Simulation summary

Q: What does r²SCAN+D3(BJ) give for C10H10O4S2 in P-1?
A: The heat of formation is -0.40 eV per atom.

Q: What does DFT-PBEsol give for Hg5CdS5Se in P3m1 (remark: doubtful)?
A: The heat of formation is -0.25 eV per atom.

Q: What does rMS-RPBEl give for Al4B2P5Sb in P3m1 (remark: doubtful: it includes the strain energy of another functional's geometry)?
A: The heat of formation is -0.18 eV per atom.

Task: estimate the DFT-PBEsol result for AlGaPSb in P2/m.
Answer: heat of formation -0.02 eV per atom

Task: estimate the TM result for GaNiCo8Nb2 in P3m1 (remark: doubtful: it includes the strain energy of another functional's geometry).
Answer: heat of formation -0.06 eV per atom

Task: estimate the DFT-HSE06 result for AlAgU in P63/mmc (remark: doubtful: it includes the strain energy of another functional's geometry).
Answer: heat of formation -0.24 eV per atom

Task: estimate the DFT-HSE06 result for La2NiAl4Ge2 in I4/mmm (remark: doubtful: it includes the strain energy of another functional's geometry).
Answer: heat of formation -0.71 eV per atom

Task: estimate the MS0 result for calcium pyroniobate (Ca2Nb2O7) in C2/m (remark: doubtful: it includes the strain energy of another functional's geometry).
Answer: heat of formation -3.16 eV per atom
When Ca2Nb2O7 (P21) is measured, the formation enthalpy is -3346 kJ/mol (298.15 K).